monoclinic NiCu2 in C2/m, at 16 GPa by r²SCAN → volume 10.3 Å³/atom
tetragonal TiNbV2N4 in P4/mmm, -2% biaxial strain in the (110) plane by GGA-PBEsol → volume 9.0 Å³/atom
LaGdNi4Ga2 in P-6m2 by r²SCAN → volume 17.4 Å³/atom
cubic Hg4STe3 in P-43m, -0.75% biaxial strain in the (001) plane by GAM → volume 36.3 Å³/atom
YGa2 in I41/amd by r²SCAN+SOC → volume 20.8 Å³/atom; vs observed: YGa2 (P6/mmm): volume = 21.10 Å³/atom (diffraction)
C18H12ClN3O3 in P-1 by SevenNet-0+D3(BJ) (machine-learned potential) → volume 9.8 Å³/atom; vs observed: volume = 10.51 Å³/atom (293 K, diffraction)
orthorhombic RuZr2N in Immm by r²SCAN → volume 16.3 Å³/atom
AlB2-type TaB2, +3.6% uniaxial strain along [11-20] by optB88-vdW → volume 9.5 Å³/atom; vs observed: unstrained TaB2 (P6/mmm): volume = 8.90 Å³/atom (diffraction)
triclinic C10H20N6NiO8S2 in P-1, at 1 GPa by DFT-LDA → volume 8.1 Å³/atom; vs observed: C10H20N6NiO8S2 (P-1) at ambient pressure: volume = 9.36 Å³/atom (293 K, diffraction)
rhombohedral CeIr3 in R-3m, +0.8% uniaxial strain along [11-20] by BEEF-vdW → volume 18.3 Å³/atom; vs observed: unstrained CeIr3 (R-3m): volume = 17.65 Å³/atom (diffraction)
2H delafossite AgAlO2 by PBEsol+D3 → volume 10.8 Å³/atom; vs observed: volume = 11.09 Å³/atom (diffraction)
triclinic C7H5Br2NO2 in P-1, +1% uniaxial strain along [010] by r²SCAN+D3(BJ) → volume 12.1 Å³/atom; vs observed: unstrained C7H5Br2NO2 (P-1): volume = 12.35 Å³/atom (293 K, diffraction)
rhombohedral CO2 in R-3c, at 1 GPa by r²SCAN+rVV10 → volume 12.5 Å³/atom; vs observed: CO2 (Pa-3) at ambient pressure: volume = 14.82 Å³/atom (150 K, diffraction)
Zr2Ti2CN3 in R3m, +1.2% uniaxial strain along [0001] by r²SCAN → volume 11.1 Å³/atom
orthorhombic CoPd4In in Cmmm by r²SCAN → volume 15.2 Å³/atom
orthorhombic Nb3Ru5Co4 in Pmmm by r²SCAN → volume 13.3 Å³/atom
trigonal TiWMoSe6 in P3m1 by GFN1-xTB (tight binding) (remark: doubtful: it relaxed to a cell whose proportions differ from the given one's by over 8%) → volume 19.1 Å³/atom
tetragonal Mn5Fe2Ni7 in P4/mmm by PET-OMat-S (machine-learned potential) → volume 12.1 Å³/atom
orthorhombic CoPdNi3 in Imm2, +1.2% uniaxial strain along [001] by EAM (force field) → volume 11.9 Å³/atom
orthorhombic Hf4Zr2FeAs2 in Amm2, -1% uniaxial strain along [010] by GGA-PBEsol → volume 18.3 Å³/atom
NiAs-type NbS in P63/mmc by r²SCAN → volume 15.6 Å³/atom; vs observed: volume = 15.42 Å³/atom (diffraction)
WNi5Al4 in P4/mmm, +1.5% biaxial strain in the (001) plane by HSE → volume 12.1 Å³/atom
rhombohedral Cd2Mg5S7 in R3m by GGA-PBEsol → volume 23.2 Å³/atom
cubic NiCuGaAl in F-43m by HSEsol+SOC → volume 12.1 Å³/atom